When CaF2-type PtAl₂ ((001)-plane biaxial strain: +2%, cell clamped out of plane) is calculated with PBE (remark: without LO-TO splitting), the maximum zone-center phonon frequency (no LO-TO splitting) is 275 1/cm. Experimentally, unstrained SiC (3-layer polytype, F-43m) has a highest zone-centre phonon of 795 cm⁻¹ (Raman). We ran GFN1-xTB (tight binding) on 4H-SiC (P6₃mc) (-2.4% axial strain in the [0001] direction) (remark: without LO-TO splitting) and found that its maximum zone-center phonon frequency (no LO-TO splitting) is 794 1/cm. We ran PBE on trigonal AlWN₂ (P3̄m1) (remark: without LO-TO splitting) and found that its maximum zone-center phonon frequency (no LO-TO splitting) is 706 1/cm. When 2H-WTe₂ is calculated with LDA (remark: without LO-TO splitting), the maximum zone-center phonon frequency (no LO-TO splitting) is 249 1/cm. We ran SevenNet-0 (machine-learned potential) on AgLaTe2 (R-3m) (remark: without LO-TO splitting) and found that its maximum zone-center phonon frequency (no LO-TO splitting) is 109 1/cm. When rock salt InTe (at p = 1 GPa) is calculated with AM05 (remark: without LO-TO splitting), the maximum zone-center phonon frequency (no LO-TO splitting) is 97 1/cm. In the lab, unstrained SrTiO3 (cubic perovskite, Pm-3m) shows a highest zone-centre phonon of 546 cm⁻¹ (earlier experimental reports). When SrTiO3 (Amm2) (+2% biaxial strain in the (010) plane) is calculated with PBE (remark: without LO-TO splitting), the maximum zone-center phonon frequency (no LO-TO splitting) is 561 1/cm. When ilmenite-type LiAsO₃ is calculated with PBEsol (remark: without LO-TO splitting), the maximum zone-center phonon frequency (no LO-TO splitting) is 714 1/cm. We ran PET-OMat-S (machine-learned potential) on hexagonal CoSe (P6₃/mmc) (remark: without LO-TO splitting) and found that its maximum zone-center phonon frequency (no LO-TO splitting) is 226 1/cm. We ran r2SCAN on hexagonal ZrN (P6₃/mmc) (-2% axial strain in the [11̄00] direction) (remark: without LO-TO splitting) and found that its maximum zone-center phonon frequency (no LO-TO splitting) is 623 1/cm. In experiments on unstrained GaSe (γ, R3m), the highest zone-centre phonon is 307.4 cm⁻¹ (single crystal, 298 K, A1 mode, Raman scattering). When γ-GaSe (R3m) (+1% biaxial strain in the (0001) plane) is calculated with PBE+D3(BJ) (remark: without LO-TO splitting), the maximum zone-center phonon frequency (no LO-TO splitting) is 305 1/cm. We ran SevenNet-l3i5 (machine-learned potential) on rhombohedral TiCrO₃ (R32) (remark: without LO-TO splitting) and found that its maximum zone-center phonon frequency (no LO-TO splitting) is 598 1/cm. When tetragonal Fe₅Co₄Pd (P4/m) is calculated with EAM (force field) (remark: without LO-TO splitting), the maximum zone-center phonon frequency (no LO-TO splitting) is 294 1/cm. When tetragonal LiFeP (P4/nmm) is calculated with PBEsol (remark: without LO-TO splitting), the maximum zone-center phonon frequency (no LO-TO splitting) is 424 1/cm. We ran GFN1-xTB (tight binding) on a freestanding sheet of NbSe₂ (-1.5% in-plane biaxial strain) (remark: without LO-TO splitting) and found that its maximum zone-center phonon frequency (no LO-TO splitting) is 278 1/cm. When MgPbSSe (R3m) is calculated with PET-MAD-S 1.6 (machine-learned potential) (remark: without LO-TO splitting), the maximum zone-center phonon frequency (no LO-TO splitting) is 230 1/cm. When breithauptite (NiSb) ((0001) in-plane biaxial strain of +2%) is calculated with PET-MAD-S 1.6 (machine-learned potential) (remark: without LO-TO splitting), the maximum zone-center phonon frequency (no LO-TO splitting) is 269 1/cm. Experiment gives BiVO4 (C2/c) a highest zone-centre phonon of 831 cm⁻¹ (295 K, Raman scattering). When orthorhombic BiVO₄ (Cmmm) is calculated with MACE-MPA-0 (machine-learned potential) (remark: doubtful: it relaxed to a cell whose proportions differ from the given one's by over 8%; without LO-TO splitting), the maximum zone-center phonon frequency (no LO-TO splitting) is 534 1/cm. We ran PET-OMat-S (machine-learned potential) on trigonal LuCuNBr (P3m1) (remark: without LO-TO splitting) and found that its maximum zone-center phonon frequency (no LO-TO splitting) is 590 1/cm. When monoclinic ordered Mg₀.₈Zn₀.₂Se (C2/m) is calculated with PBE (remark: without LO-TO splitting), the maximum zone-center phonon frequency (no LO-TO splitting) is 262 1/cm. When a freestanding sheet of W₄S₃O₅ is calculated with PBEsol (remark: without LO-TO splitting), the maximum zone-center phonon frequency (no LO-TO splitting) is 669 1/cm. When trigonal W₂Mo (P3̄m1) ((0001) in-plane biaxial strain of -1.5%) is calculated with PBEsol (remark: without LO-TO splitting), the maximum zone-center phonon frequency (no LO-TO splitting) is 244 1/cm. We ran SevenNet-0 (machine-learned potential) on Re2TeMoO12 (P4mm) (remark: without LO-TO splitting) and found that its maximum zone-center phonon frequency (no LO-TO splitting) is 897 1/cm. When Cd2SSe (P-4m2) (+2% uniaxial strain along [100]) is calculated with PBE (remark: without LO-TO splitting), the maximum zone-center phonon frequency (no LO-TO splitting) is 233 1/cm. Experimentally, HfO2 (P21/c) has a highest zone-centre phonon of 773 cm⁻¹ (Raman scattering). We ran PET-MAD-S 1.6 (machine-learned potential) on tetragonal HfO₂ (P4₂/nmc) (remark: without LO-TO splitting) and found that its maximum zone-center phonon frequency (no LO-TO splitting) is 686 1/cm. We ran PBE on cubic HgS₂ (Pa3̄) (remark: without LO-TO splitting) and found that its maximum zone-center phonon frequency (no LO-TO splitting) is 471 1/cm. When hexagonal Cr₃Mn₃Bi₂ (P6̄m2) is calculated with MACE-MPA-0 (machine-learned potential) (remark: without LO-TO splitting), the maximum zone-center phonon frequency (no LO-TO splitting) is 195 1/cm. We ran PBEsol on orthorhombic YSc₂N₃ (Immm) (-0.5% axial strain in the [100] direction) (remark: without LO-TO splitting) and found that its maximum zone-center phonon frequency (no LO-TO splitting) is 553 1/cm. Experiment gives GeTe (R3m) at ambient pressure a highest zone-centre phonon of 123 cm⁻¹ (Raman). We ran MACE-MPA-0 (machine-learned potential) on alpha-GeTe (R3m) (at 1.5 GPa) (remark: without LO-TO splitting) and found that its maximum zone-center phonon frequency (no LO-TO splitting) is 109 1/cm. When tetragonal Li₆O₂ClBr (P4/mmm) (+3.6% axial strain in the [001] direction) is calculated with PBEsol+D3(BJ) (remark: without LO-TO splitting), the maximum zone-center phonon frequency (no LO-TO splitting) is 623 1/cm. Experiment gives Si0.5Ge0.5 (diamond-type random alloy, Fd-3m) a highest zone-centre phonon of 490 cm⁻¹ (film, 300 K, Raman scattering). We ran Tersoff (force field) on zinc-blende SiGe (F-43m) (-0.5% biaxial strain in the (001) plane) (remark: without LO-TO splitting) and found that its maximum zone-center phonon frequency (no LO-TO splitting) is 451 1/cm. We ran MACE-MPA-0 (machine-learned potential) on tetragonal Sr₂NbZrO₆ (I4/m) (remark: without LO-TO splitting) and found that its maximum zone-center phonon frequency (no LO-TO splitting) is 662 1/cm.